Computed values

Compound	Space group	Case	measured	Method	Remark	Result
perovskite CaSnO3	-	-	optical gap = 4.44 eV (at an unstated temperature)	CAM-B3LYP	-	calculated largest eigenvalue gap in the neighborhood of the Fermi level 7.263 eV; calculated HOMO-LUMO gap 7.263 eV
LiF2H	P63/mmc, #194	-	-	Hartree-Fock	-	calculated largest eigenvalue gap in the neighborhood of the Fermi level 20.30 eV; calculated HOMO-LUMO gap 20.30 eV
Hf2SnS5Se	P3m1, #156	-	-	r2SCAN+D3(BJ)	-	calculated largest eigenvalue gap in the neighborhood of the Fermi level 0.857 eV; calculated HOMO-LUMO gap 0.857 eV
Mg2SeTe	R3m, #160	-	-	DFT-HSE06	-	calculated largest eigenvalue gap in the neighborhood of the Fermi level 2.605 eV; calculated HOMO-LUMO gap 2.605 eV
Ga3AlAs4 (gallium aluminum arsenide)	P3m1, #156	Al_Ga[0] center (site 3 of 6), 48-site supercell	Ga0.75Al0.25As (alloy, F-43m): band gap = 1.81 eV (film, 300 K, direct, reflectivity)	DFT-HSE06	-	calculated largest eigenvalue gap in the neighborhood of the Fermi level 1.523 eV; calculated HOMO-LUMO gap 1.523 eV
zircon LuVO4	-	-	band gap = 3.79 eV (normal-incidence reflectance maximum)	DD-RSH-CAM	-	calculated largest eigenvalue gap in the neighborhood of the Fermi level 6.056 eV; calculated HOMO-LUMO gap 6.056 eV
MgGeAs2	I-42d, #122	-	-	DD-r2SCANH	-	calculated largest eigenvalue gap in the neighborhood of the Fermi level 1.736 eV; calculated HOMO-LUMO gap 1.736 eV
Zr3PbO8 (zirconium lead oxide)	I-42m, #121	-	-	GW (G0W0 from r2SCAN)	-	calculated largest eigenvalue gap in the neighborhood of the Fermi level 3.568 eV; calculated HOMO-LUMO gap 3.568 eV
Si2CN4	Pc	Mg substituting for Si, 1 in 8	-	DFT-HSE06	-	calculated largest eigenvalue gap in the neighborhood of the Fermi level 4.946 eV; calculated HOMO-LUMO gap 0.385 eV; total magnetic moment per cell 2 μ_B; largest on-site spin moment 0.363 μ_B
Ba2IrO4 (barium iridium oxide)	P4/mmm, #123	N_O center, 1-in-16 replacement	Ba2IrO4 (I4/mmm): band gap = 0.11 eV (film, 295 K, optical absorption edge)	DFT-r2SCAN	not the ground state	calculated largest eigenvalue gap in the neighborhood of the Fermi level 0.546 eV; calculated HOMO-LUMO gap 0.546 eV
KCaCl3 (potassium calcium chloride)	Cmcm, #63	Bi_Ca center, 1-in-6 replacement	-	GW (G0W0 from r2SCAN)	doubtful	calculated largest eigenvalue gap in the neighborhood of the Fermi level 3.040 eV
GeS2	I-42d, #122	Se_S center, 1-in-32 replacement	undoped GeS2 (amorphous, glass): optical gap = 3.2 eV (approximate)	DFT-r2SCAN	-	calculated largest eigenvalue gap in the neighborhood of the Fermi level 2.861 eV; calculated HOMO-LUMO gap 2.861 eV
Sb2SSeTe	-	Pb_Sb center (site 4 of 6) in a sheet, 1-in-18 replacement	-	DFT-r2SCAN	doubtful: the cells may differ in a second way, such as a distortion that only some of them made, so their differences needn't come from the stated change	calculated largest eigenvalue gap in the neighborhood of the Fermi level 0.953 eV
Ag2In2GeSe6	Cc, #9	-	band gap = 1.55 eV (300 K, optical absorption edge)	SCAN+rVV10	-	calculated largest eigenvalue gap in the neighborhood of the Fermi level 0.755 eV; calculated HOMO-LUMO gap 0.755 eV
Cd2Sn3ZnO6 (cadmium tin zinc oxide)	Cm, #8	-	-	r2SCAN0	doubtful	calculated largest eigenvalue gap in the neighborhood of the Fermi level 1.368 eV
Mg3BN3	P4/mmm	Pt substituting for B, 1 in 8	-	DFT-HSE06	-	calculated largest eigenvalue gap in the neighborhood of the Fermi level 1.127 eV; calculated HOMO-LUMO gap 0.000 eV; total magnetic moment per cell 1.006 μ_B; largest on-site spin moment 0.728 μ_B
Sb2AsS2	C2/m	-	-	PBE0	-	calculated largest eigenvalue gap in the neighborhood of the Fermi level 1.230 eV; calculated HOMO-LUMO gap 1.230 eV
K2N2O5	P1, #1	F_O center (site 2 of 5), 1-in-20 replacement	-	DFT-PBEsol	doubtful: the cell isn't fully relaxed	calculated largest eigenvalue gap in the neighborhood of the Fermi level 1.076 eV; calculated HOMO-LUMO gap 1.012 eV
BaZrAs2O8	P-3, #147	Sb_As center, 1-in-6 replacement	-	DFT-HSE06	-	calculated largest eigenvalue gap in the neighborhood of the Fermi level 5.271 eV; calculated HOMO-LUMO gap 5.271 eV
OsCd2C6N6	P-31m, #162	-	-	MS2	-	calculated largest eigenvalue gap in the neighborhood of the Fermi level 2.844 eV; calculated HOMO-LUMO gap 2.844 eV
SiO2	R-3, #148	Ga_Si center, 16.7% Ga doping	undoped SiO2 (quartz, P3121): band gap = 9.0 eV (approximate)	DFT-HSE06	-	calculated largest eigenvalue gap in the neighborhood of the Fermi level 4.752 eV; calculated HOMO-LUMO gap 2.060 eV; total magnetic moment per cell 1 μ_B; largest on-site spin moment 0.413 μ_B
CsCaInBr6 (cesium calcium indium bromide)	P312, #149	-	-	HISS+SOC	-	calculated largest eigenvalue gap in the neighborhood of the Fermi level 4.580 eV; calculated HOMO-LUMO gap 4.580 eV
MgCd2STe2	Cm, #8	Hg_Cd center (site 3 of 4), 1-in-12 replacement	-	HSE06+SOC	-	calculated largest eigenvalue gap in the neighborhood of the Fermi level 1.418 eV; calculated HOMO-LUMO gap 1.418 eV
MgCdZnO3 (magnesium cadmium zinc oxide)	P-4m2, #115	-	-	PBEsol+D3(BJ)	-	calculated largest eigenvalue gap in the neighborhood of the Fermi level 0.781 eV; calculated HOMO-LUMO gap 0.781 eV
Ga7BAs4Sb4	Amm2, #38	Ge_As center (site 1 of 3), 25% Ge doping	-	DFT-HSE06	-	calculated largest eigenvalue gap in the neighborhood of the Fermi level 0.506 eV; calculated HOMO-LUMO gap 0.000 eV
SrHOCl	P63mc	-	-	DD-RSH-CAM	-	calculated largest eigenvalue gap in the neighborhood of the Fermi level 8.894 eV; calculated HOMO-LUMO gap 8.894 eV
La2PbCl2	P-3m1	-	-	HSE12	-	calculated largest eigenvalue gap in the neighborhood of the Fermi level 0.844 eV; calculated HOMO-LUMO gap 0.844 eV
GeSi13	P1	neutral Ge-on-Si antisite (site 4 of 7), 42-atom cell	-	vdW-DF3-opt1	-	calculated largest eigenvalue gap in the neighborhood of the Fermi level 0.530 eV; calculated HOMO-LUMO gap 0.530 eV
Ag4Hg2Ge2PS7	Imm2, #44	short dopant–dopant distance	-	DFT-HSE06	doubtful	calculated largest eigenvalue gap in the neighborhood of the Fermi level 0.469 eV
KLaGeSe4	P21, #4	V_Se[0] center (site 2 of 4), 28-site supercell	-	r2SCANh	-	calculated largest eigenvalue gap in the neighborhood of the Fermi level 2.490 eV; calculated HOMO-LUMO gap 2.490 eV
pyrite-type GeN2	-	S_Ge center, 1-in-8 replacement	-	r2SCAN0	-	calculated largest eigenvalue gap in the neighborhood of the Fermi level 3.118 eV; calculated HOMO-LUMO gap 3.118 eV
Rb2PdH4 (rubidium palladium hydride)	P42/mnm, #136	-	-	DFT-HSE06	-	calculated largest eigenvalue gap in the neighborhood of the Fermi level 4.318 eV; calculated HOMO-LUMO gap 4.318 eV